{"formula": "CoTi", "sg": "Pm-3m", "xc": "LAK", "remark": "doubtful", "total magnetic moment per atom [μB per atom]": 0.46}
{"formula": "KNa2Mn2O4", "sg": "Cmcm", "xc": "PBE+U", "total magnetic moment per atom [μB per atom]": 0.78}
{"formula": "MnNiAl2", "sg": "No. 123", "xc": "rVV10", "total magnetic moment per atom [μB per atom]": 0.23, "observed": "Ni0.5Mn0.5Al (alloy, Pm-3m): saturation moment per atom 0.385 μB (4 K, vibrating sample magnetometry)"}
{"formula": "SrGeCrNbO6", "sg": "No. 216", "case": "in the unit cell of SrSnCrNbO6", "xc": "GGA-PBE", "total magnetic moment per atom [μB per atom]": 0.30}
{"formula": "CoCuAl", "sg": "No. 156", "xc": "LDA", "total magnetic moment per atom [μB per atom]": 0.25}
{"formula": "Li3Ni3TeO8", "sg": "R-3m", "case": "-2.4% biaxial strain in the (0001) plane", "xc": "GGA-PBE", "total magnetic moment per atom [μB per atom]": 0.33}
{"formula": "MnFeCoPd", "sg": "Amm2", "case": "-3% biaxial strain in the (001) plane", "xc": "GGA-PBE", "total magnetic moment per atom [μB per atom]": 2.14}
{"formula": "VSn3S8", "case": "two-dimensional crystal, isotropic in-plane strain of +3%", "xc": "GGA-PBEsol", "remark": "doubtful: the cells may be in different spin or electronic states, so their differences needn't come from the stated change", "total magnetic moment per atom [μB per atom]": 0.00}
{"formula": "RhCo3Pt", "sg": "No. 160", "xc": "r2SCAN+rVV10", "total magnetic moment per atom [μB per atom]": 1.33}
{"formula": "LiPdVF6", "sg": "No. 163", "xc": "PBE+U", "total magnetic moment per atom [μB per atom]": 0.00}
{"formula": "TiCo6Ge3Si3", "sg": "P3m1", "xc": "GGA-PBE", "total magnetic moment per atom [μB per atom]": 0.02}
{"formula": "HfRuN2", "sg": "No. 123", "xc": "GGA-PBE", "total magnetic moment per atom [μB per atom]": 0.10}